Simulation summary

Ni4SiGeO8 in F-43m was studied in DFT (PBE), where its net magnetization equals 0.57 Bohr magnetons per atom.

Within r2SCAN meta-GGA, CuBiC2O6 in R-3 is found to have a theoretical minimum direct band gap of 1.193 eV.

Within r2SCAN meta-GGA, hexagonal ScAuGe in No. 186 ((11-20) biaxial strain, ε_∥ = +3%, ε_⊥ = 0) (remark: doubtful: the average over energy may be far from the value at the Fermi level itself, and can even change the other way) is found to have a D(E) averaged from about 0.2 eV below to about 0.2 eV above E_F of 0.349 states/eV per atom.

Within DFT (PBEsol), hexagonal Sr5Bi3 in No. 193 (+1.5% uniaxial strain parallel to [11-20]) is found to have a D(E) averaged from about 0.4 eV below to about 0.4 eV above E_F of 0.334 states/eV per atom, a strain energy of 1.634 meV/atom and a σ_uniaxial (tensile > 0) of 0.940 GPa.

monoclinic ordered W0.25Mo0.75S0.25Te1.75 in No. 6 (shear strain of +6.75% between the [010] and [001] directions) was studied in r²SCAN+D3(BJ), where its average nearest-neighbor distance equals 2.673 Å, its minimum first-shell coordination distance d_min of W equals 2.575 Å and its maximum first-shell bond length around tungsten equals 2.957 Å.

Within PBE+D3(BJ), trigonal ordered GaTe0.5Se0.5 in No. 164 (-1.2% uniaxial strain parallel to [0001]) is found to have a cell length a of 3.939 Å, a lattice constant c of 16.07 Å, a density ρ of 5.323 g/cm³, an average nearest-neighbor distance of 2.514 Å, a minimum first-shell coordination distance d_min of Se of 2.527 Å and a maximum first-shell bond length around selenium of 2.527 Å.

tetragonal La2ScAlO6 in No. 123 was studied in DFT (PBE), where its lowest ω_opt(Γ) (< 0 if imaginary) equals -113.2 cm-1.

kieserite-type MgH2SeO5 was studied in SevenNet-l3i5 (machine-learned potential), where its enthalpy of formation equals -1.31 eV per atom. Experiment gives MgH2SeO5 (phase not stated) a formation enthalpy of -1298.2 kJ/mol (powder, 298.15 K, solution calorimetry).

orthorhombic Rh2CoPtAl4 in No. 65 was studied in r2SCAN meta-GGA, where its density ρ equals 8.978 g/cm³, its average nearest-neighbor distance equals 2.541 Å, its cell length a equals 5.923 Å, its cell length b equals 11.84 Å, its lattice constant c equals 2.995 Å and its average distance from the Rh site to its 14 nearest neighbors equals 2.752 Å.

Within DFT (PBEsol), monoclinic YScGa2O6 in No. 14 is found to have a mean atomic volume of 11.7 Å³/atom.

Within DFT (PBE), CdSeO3 in Pnma is found to have a theoretical E_gap of 0.00 eV.

hexagonal Ta2WN3 in No. 189 was studied in DFT (PBE), where its density ρ equals 14.31 g/cm³, its average nearest-neighbor distance equals 2.063 Å, its cell length a equals 5.199 Å, its lattice constant c equals 2.912 Å and its average distance from the W site to its 3 nearest neighbors equals 2.008 Å.

Within DFT (PBE), trigonal CoNiCu in No. 156 is found to have a net magnetization of 0.71 Bohr magnetons per atom.

Within DFT (PBE), RbCuMnN2 in P-4m2 (at 1.5 GPa) is found to have a net magnetization of 0.60 Bohr magnetons per atom.

Ge5Si3 in P3m1 (+1% biaxial strain in the (0001) plane) was studied in PET-MAD-S 1.6 (machine-learned potential), where its mean atomic volume equals 22.1 Å³/atom.

Within DFT (PBE), GaP is found to have a mean atomic volume of 20.8 Å³/atom. In experiments on it, the volume is 20.24 Å³/atom (diffraction).

Within CHGNet 0.3.0 (machine-learned potential), MgZnTe2 in P3m1 (+1.2% biaxial strain in the (0001) plane) is found to have a mean atomic volume of 32.2 Å³/atom.

Within rev-vdW-DF2, gamma-CuTi-type ZrAg is found to have a lowest ω_opt(Γ) (< 0 if imaginary) of 126.8 cm-1.

orthorhombic Ba2Mn3Ir in No. 40 was studied in DFT (PBE), where its cell length a equals 8.822 Å, its cell length b equals 10.79 Å and its lattice constant c equals 6.074 Å.

CdMnSSe in R3m (+2% biaxial strain in the (0001) plane) was studied in r2SCAN meta-GGA, where its net magnetization equals 0.00 Bohr magnetons per atom.

Within GFN1-xTB (tight binding), Si5GeN8 in Pm (+2.4% uniaxial strain along [010]) is found to have a theoretical minimum direct band gap of 4.105 eV.

Cd4CF4 in I4/mmm was studied in HSE06@PBE, where its theoretical E_gap equals 2.34 eV.

orthorhombic Ca2SnO4 in No. 55 was studied in HSE06@PBE, where its theoretical minimum direct band gap equals 4.324 eV. In experiments on it, the band gap is 5.05 eV.

An ultrathin sheet of WS2 (uniaxial Δa/a_0 = +3%, with a the shortest lattice vector) was studied in DFT (PBE), where its cell length a equals 3.296 Å, its cell length b equals 5.700 Å, its average nearest-neighbor distance equals 2.437 Å, its vertical distance between the top and bottom atoms equals 3.457 Å, its minimum first-shell coordination distance d_min of W equals 2.413 Å and its maximum first-shell bond length around tungsten equals 2.798 Å.

orthorhombic PtPd5Si3 in No. 38 was studied in DFT (PBE), where its D(E) averaged from about 0.2 eV below to about 0.2 eV above E_F equals 0.209 states/eV per atom.

CsCl-type FeAl was studied in DFT-LDA, where its D(E) averaged from about 0.2 eV below to about 0.2 eV above E_F equals 1.014 states/eV per atom, its average Fermi velocity equals 3.341 10⁵ m/s, its spin polarisation near the Fermi level equals -72.86 % and its maximum site-projected spin moment equals 0.745 μ_B. In the lab, FeAl (Pm-3m) shows an ordered moment of 0 μB (for Fe).

Within r2SCAN meta-GGA, cubic PbTaO3 in No. 221 (under 20 GPa) is found to have a cell length a of 3.945 Å, a density ρ of 11.79 g/cm³, an average nearest-neighbor distance of 2.136 Å and an average distance from the Ta site to its 6 nearest neighbors of 1.973 Å.

Within HSE06@PBE, a sheet of In3GaS4 is found to have a theoretical E_gap of 2.45 eV.

Ge was studied in DFT (PBE), where its average nearest-neighbor distance equals 2.494 Å, its cell length a equals 5.759 Å and its average distance from the Ge site to its 4 nearest neighbors equals 2.494 Å. In the lab, it shows a = 5.658 Å (diamond, table headed low temperature).

Within GFN1-xTB (tight binding), trigonal Ge2SiC in No. 156 is found to have a mean atomic volume of 18.1 Å³/atom.

Within SevenNet-0 (machine-learned potential), an ultrathin sheet of Mo3S4Se2 (biaxially strained in plane by -1%) is found to have a strain energy of 2.988 meV/atom and an average in-plane stress σ_2D (+ tensile, − compressive) of -1.632 N/m.

Within MACE-MPA-0+D3(BJ) (machine-learned potential), rhombohedral PbHgTe2 in No. 160 (+1.2% equibiaxial strain in (0001)) is found to have a strain energy of 1.557 meV/atom and a mean in-plane normal stress in the tension-positive convention of 0.557 GPa.